| Compound | Symmetry | System | Method | Remark | Result | experiment |
|---|---|---|---|---|---|---|
| LiN3 | I-4m2, #119 | - | HSE06 | - | calculated band gap 5.5 eV | - |
| HfTiO4 | P2/c | - | r2SCAN | - | volume 10 Å³/atom | - |
| TbRu2CP | Cmcm | - | r2SCAN | - | density 9.20 g/cm³; energy above competing phases -43 meV/atom; states at Fermi level 0.31 per eV per atom | - |
| TlAlSe2 | I4/mcm, #140 | - | r2SCAN+rVV10 | - | volume 26 Å³/atom | - |
| Li6NBr3 | Fm-3m | - | r2SCAN+rVV10 | - | calculated band gap 2.8 eV | - |
| CaMg2GaN3 | P6_3/mmc, #194 | - | r2SCAN | - | calculated band gap 0.5 eV | - |
| shandite-type Ni3In2S2 | - | - | r2SCAN+rVV10 | - | width of the hyperbolic range of photon energy 0.00 eV; chroma C* 4; lightness L* 71; redness a* -2; yellowness b* 3; least plasma energy over polarisations 2.48 eV | - |
| Cd3IBr5 | P31m, #157 | - | HSE06+D3 | - | magnetic moment 0.0 μB/atom | - |
| Ce2MnN3 | Immm, #71 | - | r2SCAN | - | formation energy -1.5 eV/atom | formation enthalpy -928 kJ/mol (oxide-melt drop solution calorimetry) |
| NbSb2S2 | P-6m2, #187 | - | vdW-DF-cx | - | formation energy -0.6 eV/atom | - |
| Cs2RbLuF6 | Fm-3m, #225 | - | r2SCAN | without LO-TO splitting | highest zone-center phonon 504 cm-1 | - |
| vacancy-ordered double perovskite Cs2ZrCl6 | - | - | HSE06+D3 | - | calculated least direct gap 5.02 eV; density 3.47 g/cm³; energy above competing phases -163 meV/atom | density 3.33 g/cm³ (cubic); Cs2ZrCl6 (Fm-3m): optical gap 4.77 eV (nanostructure, UV-visible absorption onset) |
| In2P2S6 | R3 | - | r2SCAN+rVV10 | - | magnetic moment 0.0 μB/atom | - |
| KRh6Sb4 | P-6m2, #187 | - | r2SCAN | - | calculated band gap 0.0 eV | - |
| KZn2ReN4 | P3, #143 | - | HSE06 | - | calculated least direct gap 2.76 eV | - |
| Ba2MgOsO6 | Fm-3m, #225 | - | r2SCAN | - | width of the clear window above the lowest plasmon 1.54 eV; width of the hyperbolic range of photon energy 0.00 eV; chroma C* 11; lightness L* 52; redness a* 0.00; yellowness b* -11 | - |
| Na3Br3(ClO2)2 | C2/m, #12 | gap: HSE06, wavelength: 589, thickness: 500 | r2SCAN with independent particles and HSE06's gap | - | electronic permittivity by independent particles 3.45 | - |
| YGaS2 | R-3m | - | r2SCAN+rVV10 | - | volume 24 Å³/atom | - |
| Ba4Mo8N17 | P312, #149 | - | PBEsol | - | density 5.50 g/cm³; states at Fermi level 0.22 per eV per atom | - |
| PbHgF4 | P4/mmm, #123 | temperature: 300 | self-consistent phonons (a learned potential corrected by r2SCAN, on DFT's structure as the potential relaxed it when warm) | - | lowest static frequency in the superlattice at 300 K by SCPH in a potential corrected to r2SCAN -73 cm⁻¹; static frequency of the softest mode that doubles the cell at 300 K by SCPH in a potential corrected to r2SCAN -73 cm⁻¹; static frequency of the lowest optical mode at Γ at 300 K by SCPH in a potential corrected to r2SCAN 64 cm⁻¹; static frequency of the lowest optical mode at Γ, if it's polar, at 300 K by SCPH in a potential corrected to r2SCAN 64 cm⁻¹; anharmonicity σ at 300 K by SCPH as relaxed by a learned potential corrected to r2SCAN 0.48 | - |
| PbLaO2Br | Cmcm, #63 | - | HSE06 | without LO-TO splitting | highest zone-center phonon 537 cm-1 | - |
| CsRb2Ag3Sb2 | R3m | - | r2SCAN+rVV10 | - | formation energy -0.4 eV/atom | - |
| AgBi3O4Cl2 | Amm2, #38 | - | r2SCAN | - | magnetic moment 0.0 μB/atom | - |
| LiFeSb | F-43m, #216 | - | r2SCAN | - | density 5.26 g/cm³; cohesive energy 2.98 eV/atom; states at Fermi level 0.567 per eV per atom | - |
| ScZr5 | P-62m, #189 | - | r2SCAN | - | formation energy 0.0 eV/atom | - |
| Rh3Ge4 | I41/a | - | LDA | - | magnetic moment 0.0 μB/atom | - |
| Hf3Zr3PdBi2 | P-62m, #189 | - | PBEsol | - | resistivity at 300 K 48 μΩ cm | - |
| Sr4SiI4 | C2/m, #12 | - | r2SCAN+rVV10 | - | calculated Kane energy of the transition across the least direct gap 0.34 eV; calculated height of the onset of absorption above the band gap 0.14 eV | - |
| LiNiH3 | Pm-3m | - | r2SCAN | - | density 3.43 g/cm³; energy above competing phases -19 meV/atom; cohesive energy 2.93 eV/atom; states at Fermi level 0.14 per eV per atom | - |
| WSeBr4 | Cc | - | DD-r2SCANH with spin-orbit coupling | - | calculated band gap 2.2 eV | - |
| Y2NiSb2 | P-4m2, #115 | - | r2SCAN+rVV10 | - | volume 24 Å³/atom | - |
| Li3CuO2 | R-3m, #166 | - | r2SCAN | - | density 3.48 g/cm³; energy above competing phases 82 meV/atom; cohesive energy 3.95 eV/atom | - |